Calculated properties

compound; space group; system; observed; method; atomic volume [A^3/atom]
PbRuO₃; Pm3̄m, No. 221; -; -; PBE; 13
CaCu5-type YNi₅; -; -; volume 13.65 Å³/atom (diffraction); PBEsol; 13
beta-GaSe; P6₃/mmc, No. 194; at 1.5 GPa; GaSe (P63/mmc) at ambient pressure: volume 24.24 Å³/atom (diffraction); PBE+D3(BJ); 23
ordered W₀.₅Mo₀.₅N; P3̄m1, No. 164; -; -; SevenNet-l3i5 (machine-learned potential); 10
ZrVC₂; P4/mmm, No. 123; -1.5% biaxial strain in the (001) plane; -; PET-OMat-S (machine-learned potential); 11
ScPb₂NbO₆; Pmm2, No. 25; -; -; r2SCAN; 14
ordered Hg₀.₅Zn₀.₅O; Cmmm, No. 65; +2.4% uniaxial strain along [100]; -; PBE; 16
Bi₂Sb₄Se₂Te₇; C2/m, No. 12; +2.4% uniaxial strain along [010]; -; PBE+D3(BJ); 31
ordered Sr₀.₅Ba₀.₅NbO₃; P4/mmm, No. 123; -; -; LDA; 13
ordered PbHf₀.₅Ti₀.₅O₃; I4/m, No. 87; -; -; SevenNet-l3i5 (machine-learned potential); 13
W2MoS9; P-3m1; -; -; PBEsol; 25
tetragonal LaOF; P4/nmm; -2.4% uniaxial strain along [110]; unstrained LaOF (P4/nmm): volume 16.32 Å³/atom (diffraction); MACE-MPA-0 (machine-learned potential); 16